{"formula": "yttrium tantalate(100) slab", "sg": "I4₁md", "case": "10.4 Å film", "xc": "r2SCAN", "calculated minimum direct band gap [eV]": 3.368, "expt.": "bulk YTaO4 (C2/c): optical gap 5.0 eV (single crystal, absorption edge from Tauc plots of polarized transmittance)"}
{"formula": "LaNi₂BiAs (lanthanum nickel bismuth arsenide)", "sg": "P4/nmm", "xc": "SevenNet-l3i5 (machine-learned potential)", "remark": "without LO-TO splitting", "maximum zone-center phonon frequency (no LO-TO splitting) [cm^-1]": 230}
{"formula": "Mg2Pt3Ga2", "sg": "R-3m", "case": "neutral C interstitial, 28-atom cell, from the pure elements", "xc": "r²SCAN+rVV10+SOC", "remark": "doubtful: it includes the strain energy of another functional's geometry", "E_form [eV]": 3.52}
{"formula": "Au₃InSbBi", "sg": "P2₁/m", "case": "neutral vacancy on the Sb sublattice, 24-atom cell", "xc": "PBEsol", "average outward relaxation of the first-neighbor shell around the defect [Å]": -0.041, "largest displacement of a host atom [Å]": 1.085}
{"formula": "La-Co-Ga compound LaCoGa₆", "sg": "P4/mmm", "xc": "PBEsol", "electronic DOS in a window of about ±0.4 eV centered on the Fermi energy [states/eV per atom]": 0.412}
{"formula": "BiSbSe3", "sg": "Pmn21", "case": "sheet, 3 layers", "xc": "rVV10", "m_h* (harmonic average over directions) [m0]": 0.672}
{"formula": "Bi₃ScO₆ (bismuth scandium oxide)", "sg": "R-3", "xc": "OFR2", "effective mass of electrons [m0]": 1.28}
{"formula": "Si₈C₂Sn₃Ge₃", "sg": "C2", "xc": "HSE06", "remark": "doubtful: it includes the strain energy of another functional's geometry", "ΔH_f [eV/atom]": 0.32}
{"formula": "WMo", "case": "(111) film, about 7 Å thick, with Nb for the outermost W", "xc": "r2SCAN", "E_vac − E_F [eV]": 3.52}
{"formula": "V-Pt-Ni compound VPt₁₄Ni", "sg": "P4/mmm", "case": "neutral vacancy on the Pt sublattice (site 5 of 5), 32-atom cell", "xc": "PBEsol", "electronic DOS in a window of about ±0.4 eV centered on the Fermi energy [states/eV per atom]": 1.265, "spin polarization near the Fermi level [%]": -5.29, "total magnetization of the cell [Bohr magnetons]": 2.052, "highest spin moment of any atom [Bohr magnetons]": 0.651}
{"formula": "Ba₃CaPd₂O₆ (barium calcium palladium oxide)", "sg": "C2", "xc": "r2SCAN", "crystal density [g/cm3]": 6.381, "mean nearest-neighbour distance [Å]": 2.209, "cell parameter a [Å]": 5.513, "b [Å]": 13.06, "cell length c [Å]": 5.512, "β (conventional cell) [deg]": 93.96}
{"formula": "CoSeS", "sg": "P2₁3", "xc": "PBEsol", "V/N [Å3/atom]": 14.3}
{"formula": "HfTi₄Te₁₀ (hafnium titanium telluride)", "sg": "P-3m1", "xc": "rVV10", "electronic DOS in a window of about ±0.4 eV centered on the Fermi energy [states/eV per atom]": 0.544}
{"formula": "Zr₂Si₂TeSe", "sg": "P4mm", "xc": "HSE06", "electronic DOS in a window of about ±0.4 eV centered on the Fermi energy [states/eV per atom]": 0.132, "Voigt–Reuss–Hill shear modulus [GPa]": 54.27, "VRH-averaged elastic modulus E [GPa]": 125.2, "elastic stiffness constant C11 [GPa]": 220.9, "elastic stiffness constant C12 [GPa]": 47.65, "elastic stiffness constant C13 [GPa]": 38.79}
{"formula": "Cr-Al compound CrAl", "sg": "Imma", "case": "(110) facet, 6.1 Å film", "xc": "PBEsol", "remark": "doubtful", "surface energy per unit area [J/m^2]": 2.50}
{"formula": "KRhSe2", "sg": "R-3m", "xc": "PET-MAD-S 1.6 (machine-learned potential)", "elastic stiffness constant C44 [GPa]": 33.12, "Poisson's ratio from the Hill-averaged bulk and shear moduli": 0.264}